Computed values

TiSnAs2S2 [Imm2] | GGA-PBE | atomic volume 20 Å³/atom
CsCl-type InRh [Pm-3m] | AM05 | DOS near EF (about ±0.2 eV) 0.561 states/eV per atom | Fermi-surface average of vF 4.055 10⁵ m/s
intermetallic Ti2Cd [I4/mmm] | GGA-PBE | lattice constant a 2.865 angstrom | c-axis lattice parameter 13.49 angstrom | density 6.244 g cm⁻³ | average nearest-neighbor distance 2.831 angstrom; vs experiment: a = 2.865, c = 13.42 Å (diffraction)
zinc iron selenide ZnFeSe2 [P-4m2] | GGA-PBE (remark: not the ground state) | DOS near EF (about ±0.2 eV) 0.789 states/eV per atom | Fermi-surface average of vF 1.496 10⁵ m/s | spin polarisation in the vicinity of the Fermi level -84.31 % | max. atomic spin moment ms 3.121 μB
spinel CdAl2O4 [Fd-3m], -0.8% uniaxial strain along [001] | MACE-MPA-0 (machine-learned potential) | strain energy 0.183 meV per atom | uniaxial stress (tension positive) -0.666 GPa
PZT 50/50 [P4mm] | SevenNet-0 (machine-learned potential) | enthalpy of formation -2.4 eV atom⁻¹
4H-Ge [P63/mmc], +2.25% biaxial strain in the (10-10) plane | GFN1-xTB (tight binding) | wavenumber of the lowest-lying optical phonon at the Brillouin zone centre (negative if imaginary) 42.21 cm^-1
intermetallic Fe3CoPt4Ni4 [Pmm2] | PET-OMat-S (machine-learned potential) (remark: without LO-TO splitting) | highest Γ-point phonon frequency 255 cm^-1
calcite-type gallium borate | GGA-PBEsol (remark: doubtful: it includes the strain energy of another functional's geometry) | enthalpy of formation -2.2 eV atom⁻¹
SnGe [F-43m] | MACE-MPA-0 (machine-learned potential) | arithmetic mean of the Voigt and Reuss shear moduli 19.15 GPa | VRH-averaged elastic modulus E 51.18 GPa | elastic stiffness coefficient c11 69.74 GPa | elastic stiffness coefficient c12 43.31 GPa | elastic stiffness coefficient c44 24.56 GPa
intermetallic Fe5Co3Ni2 [Cmmm], +1% isotropic strain within the (001) plane | SevenNet-l3i5 (machine-learned potential) | strain energy 1.299 meV per atom | average in-plane stress (tensile positive) 1.762 GPa
tungsten trioxide [Pm-3m], -3% strain along the [110] axis, no transverse cell relaxation | r²SCAN (remark: doubtful) | electron band mass 0.26 m0; vs experiment: unstrained WO3 (P21/c): electron mass 0.9 m_e (298 K, approximate value)
half-Heusler LuNiSb [F-43m], +3.6% biaxial strain in the (111) plane, other dimensions held | GGA-PBEsol | average nearest-neighbor distance 2.683 angstrom | shortest Ni–X distance (X in the first shell) 2.674 angstrom | maximum first-shell bond length around nickel 2.765 angstrom
lead calcium ruthenium oxide PbCaRu2O6 [I-42m] | WC | DOS near EF (about ±0.2 eV) 0.560 states/eV per atom | spin polarisation in the vicinity of the Fermi level -35.51 % | max. atomic spin moment ms 0.888 μB
TaReS2Se2 [R3m] | PBE+D3(BJ) | lattice constant a 3.325 angstrom | c-axis lattice parameter 35.23 angstrom | density 8.705 g cm⁻³ | average nearest-neighbor distance 2.468 angstrom
WC-type vanadium nitride | CHGNet 0.3.0 (machine-learned potential) | atomic volume 9 Å³/atom; vs experiment: VN (Fm-3m): volume 8.79 Å³/atom (diffraction)
Y2InGa3N6 [P31m], -2% biaxial strain in the (0001) plane | GGA-PBEsol | strain along the (0001) plane normal 1.714 %
calcium bismuth vanadium oxide Ca3BiVO7 [I4mm] | GGA-PBE | DOS near EF (about ±0.4 eV) 0.190 states/eV per atom | spin polarisation in the vicinity of the Fermi level 62.76 %
Sr3Zr2TiO9 [Cmmm], +2.25% shear strain between [010] and [100] | AM05 | electron band mass 0.66 m0
intermetallic W3Mo [Pm-3n] | revPBE | atomic volume 17 Å³/atom
indium copper oxide In3Cu5O4 [Pm], under 4 GPa | GGA-PBE | atomic volume 15 Å³/atom
SnSiO4 [Cmmm], under uniaxial strain of -1.6% in the [100] direction | GGA-PBEsol | atomic volume 10 Å³/atom
yttrium aluminum nitride Y4AlN5 [I4/mmm] | GGA-PBEsol | wavenumber of the lowest-lying optical phonon at the Brillouin zone centre (negative if imaginary) -304.1 cm^-1
tungsten molybdenum sulfide WMoS4, ultrathin sheet | GGA-PBE | lattice constant a 3.186 angstrom | b 5.519 angstrom | average nearest-neighbor distance 2.414 angstrom | vertical height h between the lowest and highest atoms 3.133 angstrom | shortest Mo–X distance (X in the first shell) 2.415 angstrom | maximum first-shell bond length around molybdenum 2.421 angstrom